Sr$_{2}$GeO$_{4}$ (I4/mmm, no. 139); PBE0; computed largest eigenvalue gap in the neighborhood of the Fermi level: 5.388 eV; computed HOMO-LUMO gap: 5.388 eV
MgBeSe$_{2}$ (Cm, no. 8), neutral vacant magnesium site (VMg) (site 2 of 2), 48-atom supercell; HSE06 hybrid DFT; computed largest eigenvalue gap in the neighborhood of the Fermi level: 2.537 eV; computed HOMO-LUMO gap: 0.686 eV; cell spin magnetic moment: 2 Bohr magnetons; max. atomic spin moment m$_{s}$: 0.430 Bohr magnetons
ZrSi$_{2}$C$_{3}$ (Pmm2, no. 25); r2SCAN0; computed largest eigenvalue gap in the neighborhood of the Fermi level: 1.727 eV; computed HOMO-LUMO gap: 1.727 eV
AgNCO (P2$_{1}$/m, no. 11); r2SCAN+rVV10; computed largest eigenvalue gap in the neighborhood of the Fermi level: 3.312 eV; computed HOMO-LUMO gap: 3.312 eV
RbSr$_{2}$O$_{6}$I (R$\bar{3}$, no. 148), tellurium atom occupying an iodine lattice site (TeI), 1 of 4 replaced; HSE06 hybrid DFT; computed largest eigenvalue gap in the neighborhood of the Fermi level: 3.669 eV; computed HOMO-LUMO gap: 0.791 eV; cell spin magnetic moment: 1 Bohr magnetons; max. atomic spin moment m$_{s}$: 0.168 Bohr magnetons
Ag2CdSiS4 (Pmn21), Nb substituting for Cd, 1 in 4; HSE06 hybrid DFT; computed largest eigenvalue gap in the neighborhood of the Fermi level: 1.369 eV; computed HOMO-LUMO gap: 0.522 eV; cell spin magnetic moment: 1 Bohr magnetons; max. atomic spin moment m$_{s}$: 0.739 Bohr magnetons; vs experiment: undoped Ag2CdSiS4 (Pmn21): band gap = 2.56 eV (powder, diffuse reflectance)
Si$_{7}$C (I$\bar{4}$2m, no. 121), neutral vacant silicon site (VSi) (site 1 of 3), 32-atom supercell; HSE06 hybrid DFT; computed largest eigenvalue gap in the neighborhood of the Fermi level: 0.558 eV; computed HOMO-LUMO gap: 0.000 eV
rocksalt MgSe; GGA-PBEsol; computed largest eigenvalue gap in the neighborhood of the Fermi level: 1.776 eV; computed HOMO-LUMO gap: 1.776 eV; vs experiment: MgSe (zinc blende, F-43m): band gap = 4.05 eV (300 K)